| Crystal | Space group | System | Functional | Remark | Result | experiment |
|---|---|---|---|---|---|---|
| Mg3Y3RhSi2 | P-62m | - | optB86b-vdW | - | formation energy from the elements -0.67 eV per atom | - |
| Ta4ZrVN6 | P-6, No. 174 | - | PBEsol | - | c33 652.2 GPa; c44 185.0 GPa; Poisson's ratio (Hill) 0.249; polycrystalline P-wave velocity 6.763 km s⁻¹; isotropic aggregate V_S 3.909 km s⁻¹; elastic-constant Debye temperature T_D 579.3 K | - |
| Pt2AgGa2 | P-3m1, No. 164 | - | PET-OMat-S (machine-learned potential) | without LO-TO splitting | top zone-centre optical mode 193 cm-1 | - |
| Ca2PtAu3 | R-3m, No. 166 | - | LDA | - | formation energy from the elements -0.76 eV per atom | - |
| Mn2Mo | I4/mmm | - | OFR2 | doubtful | density of electronic states g(E) within roughly 0.2 eV on either side of the Fermi level 1.487 states/eV per atom; mean magnitude of the group velocity on the Fermi surface 1.987 10⁵ m/s; spin polarization ratio near the Fermi energy 63.77 %; maximum atom-resolved spin moment 1.784 μB | - |
| Ba2Au | R-3m, No. 166 | on the lattice of Ba2Pt | PBEsol | - | resistivity ρ at 300 K 54.3 μΩ·cm | - |
| MgPb2SnS4 | P2/m, No. 10 | - | PBEsol | - | cell volume per atom 23.2 Å3/atom | - |
| Ca4P2ClBr | P2/m, No. 10 | - | PBEsol | - | bulk elastic modulus 38 GPa | - |
| AgAlSeTe | I2_12_12_1, No. 24 | - | r2SCAN | - | hole effective mass (harmonic mean over directions) 0.481 m_e | - |
| HfPt5 | Cmmm, No. 65 | - | HSE06 | - | bulk elastic modulus 248 GPa | - |
| AlSCl | P3m1, No. 156 | - | HSE06+BSE | - | lowest direct exciton binding energy 0.758 eV; lowest bright exciton energy 4.569 eV; refractive index at 589 nm including excitonic effects 2.036 | - |
| NaLiCdO2 | P3m1, No. 156 | +3% biaxial strain in the (11-20) plane | r2SCAN | without LO-TO splitting | top zone-centre optical mode 495 cm-1 | - |
| CdZn2Te3 | Cmc2_1, No. 36 | - | PET-MAD-S 1.6 (machine-learned potential) | - | bulk elastic modulus 43 GPa | - |
| ordered Mg0.5Hg0.5S | P-4m2, No. 115 | -3% uniaxial strain along [100], other dimensions held | r2SCAN | - | theoretical energy band gap 1.51 eV | - |
| Mg2CdZnS4 | P-42m, No. 111 | - | LDA | - | CBM effective mass 0.20 m_e | - |
| NiCu2 | Cmcm, No. 63 | - | r2SCAN | - | formation energy from the elements 0.05 eV per atom | - |
| Sn2S5 | C2/m, No. 12 | - | HSE06 | - | crystal density 3.349 g cm⁻³; average nearest-neighbor distance ⟨d_NN⟩ 2.349 Å; lattice constant a 13.79 Å; b 3.637 Å; unit-cell parameter c 8.760 Å; conventional unit cell angle β 116.2 degrees | - |
| Cu2SnCl6 | R3, No. 146 | +3% biaxial strain in the (0001) plane, other dimensions held | r²SCAN+D3(BJ)-ATM+SOC | - | theoretical energy band gap 0.84 eV | - |
| K2HgSnSe4 | I-42m | -3% biaxial strain in the (001) plane | HSE06 | without LO-TO splitting | top zone-centre optical mode 246 cm-1 | - |
| Pb2Hg2Se3Te | R3m, No. 160 | - | vdW-DF3-opt1 | doubtful: it includes the strain energy of another functional's geometry | formation energy from the elements -0.14 eV per atom | - |
| hcp Ba | P63/mmc | started as Cmcm | PBEsol | - | bulk elastic modulus 8 GPa | Ba (Im-3m): bulk modulus = 9.4 GPa (experimental value quoted from the phonon study of Mizuki et al. 1985) |
| Ni2Si3 | P6_3/mmc, No. 194 | - | r²SCAN+rVV10 | - | formation energy from the elements -0.40 eV per atom | - |
| Hf3S3SeTe2 | P31m | +2.25% shear strain between [11-20] and [0001] | rVV10 | - | lowest ω_opt(Γ) (< 0 if imaginary) 57.14 cm-1 | - |
| AgAuS2 | C2/m, No. 12 | +1% uniaxial strain along [100] | LDA | - | density of electronic states g(E) within roughly 0.2 eV on either side of the Fermi level 0.171 states/eV per atom; mean magnitude of the group velocity on the Fermi surface 4.737 10⁵ m/s; total energy per atom referenced to zero strain 0.136 meV/atom; uniaxial normal stress (compression negative) 0.279 GPa | - |
| CoPtNi2 | P4/mmm, No. 123 | - | HSE06 | doubtful: it relaxed to a cell whose proportions differ from the given one's by over 8% | density of electronic states g(E) within roughly 0.2 eV on either side of the Fermi level 0.267 states/eV per atom; spin polarization ratio near the Fermi energy -33.64 %; Hill-averaged shear modulus G_H 75.93 GPa; E_VRH 197.6 GPa; c11 249.6 GPa; c12 189.4 GPa | - |
| ordered AlAs0.75Sb0.25 | Pmm2, No. 25 | +1% biaxial strain in the (001) plane | PBEsol | - | theoretical lowest direct bandgap 0.791 eV | - |
| Mg2La | Fd-3m, No. 227 | - | PBEsol | doubtful | density of electronic states g(E) within roughly 0.2 eV on either side of the Fermi level 0.965 states/eV per atom | - |
| Hf2GaC | R-3m, No. 166 | +1.5% uniaxial strain along [11-20], other dimensions held | MS-B86bl | - | density of electronic states g(E) within roughly 0.2 eV on either side of the Fermi level 0.276 states/eV per atom; mean magnitude of the group velocity on the Fermi surface 6.532 10⁵ m/s | - |
| Ba3OS2 | P-3m1, No. 164 | +1.6% uniaxial strain along [1-100] | PBEsol | - | lowest ω_opt(Γ) (< 0 if imaginary) 36.94 cm-1 | - |
| Ba2SiTe4 | P21/m | - | PBEsol | - | formation energy from the elements -1.06 eV per atom | - |
| Al2B3N5 | R3m, No. 160 | - | r2SCAN | doubtful | c-axis κ_lat at room temperature 41.99 W m-1 K-1 | - |
| W2Al2S3O5 | P1, No. 1 | - | PBEsol | - | cell volume per atom 13.1 Å3/atom | - |